DFT results

At the GGA-PBEsol level, monoclinic Ni8Ga2Sb (001) (space group No. 12) (10.9-Å-thick slab) shows a γ_surf of 2.19 J/m2.
According to r²SCAN, an As dopant on a Sn site in cubic Rh6SnSb (space group No. 225) (substituted fraction x = 1/4) has a DOS within ~0.4 eV of E_F of 0.827 states/eV per atom.
At the r²SCAN level, Zn substituting for Cd (site 3 of 3) in MgCd5S6 (space group R3) (1 in 20) shows an energy of substitution of -0.20 eV.
At the rev-vdW-DF2 level, a neutral N interstitial in Ba4SrIn6 (space group P-6m2) (33-atom cell, from the pure elements) (remark: doubtful: it includes the strain energy of another functional's geometry) shows a formation energy E_f of -0.78 eV.
At the rVV10 level, a sheet of monoclinic CoFCl (space group No. 11) (1L) shows a largest single-site spin moment (m_max) of 2.554 Bohr magnetons.
According to r²SCAN, tetragonal BaAg2BSe4 (100) (space group No. 121) (10.2-Å-thick slab) has a DOS within ~0.2 eV of E_F of 0.390 states/eV per atom.
At the PET-OMat-S (machine-learned potential) level, PtNi2B (space group Cmcm) shows a bulk modulus of 221 GPa.
At the r²SCAN+SOC level, the (100) surface of ScHf2Zn9 (space group C2/m) (12.5 Å film) (remark: doubtful: it includes the strain energy of another functional's geometry) shows a γ_surf of 1.57 J/m2.
At the r²SCAN level, neutral antisite As on the Ga sublattice (next to 2 N) in monoclinic Ga3B5N4As4 (space group No. 8) (cell size N_atoms = 32) shows a DOS within ~0.4 eV of E_F of 0.084 states/eV per atom.
At the DFT-LDA level, O substituting for F in KPF6 (space group R-3) (16.7% O) shows a computed largest spacing between adjacent energy levels near the Fermi level of 5.507 eV and a computed energy gap between occupied and unoccupied states of 0.117 eV.
At the DD-r²SCANH level, a neutral Ca self-interstitial in trigonal CaH2O2 (space group No. 164) (cell size N_atoms = 70) (remark: doubtful: a hybrid seldom loses a moment, so this one has probably kept a false state from its start) shows a computed largest spacing between adjacent energy levels near the Fermi level of 6.899 eV, a total spin moment m_s of the cell of 0.000 Bohr magnetons and a largest single-site spin moment (m_max) of 0.000 Bohr magnetons.
In experiments on PbI2 (R-3m), the band gap is 2.98 eV (film, 1 layer, scanning tunnelling spectroscopy). According to HISS, a sheet of 14H-lead(II) iodide (1L) has a computed min. direct gap of 3.874 eV.
At the r²SCAN+SOC level, the (10-11) surface of Ba4Zn2In (space group R-3m) (9.8 Å film) (remark: doubtful: it includes the strain energy of another functional's geometry) shows a γ_surf of 0.29 J/m2.
At the DFT-LDA level, the (10-11) surface of La2Pd6Zn (space group P-3m1) (7.6 Å film) shows a computed band gap E_g of 0.00 eV.
At the GGA-PBEsol level, Ag substituting for Ni (9-fold site) in Mg3TiNi4 (space group P4/mmm) (1 in 16) shows an energy of substitution of 0.80 eV.
At the MACE-MPA-0 (machine-learned potential) level, a neutral Ge vacancy (site 4 of 8) in Ge8SSe3Te4 (space group Pm) (32-atom cell, from the pure elements) (remark: doubtful: it includes the strain energy of another functional's geometry) shows a formation energy E_f of -0.04 eV.
At the N12 level, monoclinic HfNb3CN2 (space group No. 5) shows a DOS within ~0.4 eV of E_F of 0.419 states/eV per atom.
According to HSE, monoclinic ordered BaAs1.5P1.5 (space group No. 8) has a bulk modulus of 41 GPa.
According to rVV10, rhombohedral Mn3PtS8 (space group No. 166) has a largest single-site spin moment (m_max) of 2.881 Bohr magnetons.
According to HSE, an As dopant on a N site (site 6 of 7) in rhombohedral Sc3In2Ga2N7 (space group No. 160) (3.57% As substitution) has a computed largest spacing between adjacent energy levels near the Fermi level of 1.913 eV and a computed energy gap between occupied and unoccupied states of 1.913 eV.
According to PET-OMat-S (machine-learned potential), hexagonal Zr3Ir2RhGa3 (space group No. 189) has a formation energy from the elements of -0.86 eV/atom.
At the rev-vdW-DF2 level, hexagonal LaRu (11-20) (space group No. 194) (4.9-Å-thick slab) shows a DOS within ~0.2 eV of E_F of 0.812 states/eV per atom.
At the PET-OMat-S (machine-learned potential) level, a Sn dopant on a Sb site in a sheet of AgSbGa2S5 (substituted fraction x = 1/4) shows an energy of substitution of -0.53 eV.
According to HSE, a Zr dopant on a W site (site 1 of 3) in hexagonal Nb2W5C2N5 (space group No. 187) (20% Zr substitution) has a DOS within ~0.4 eV of E_F of 0.208 states/eV per atom.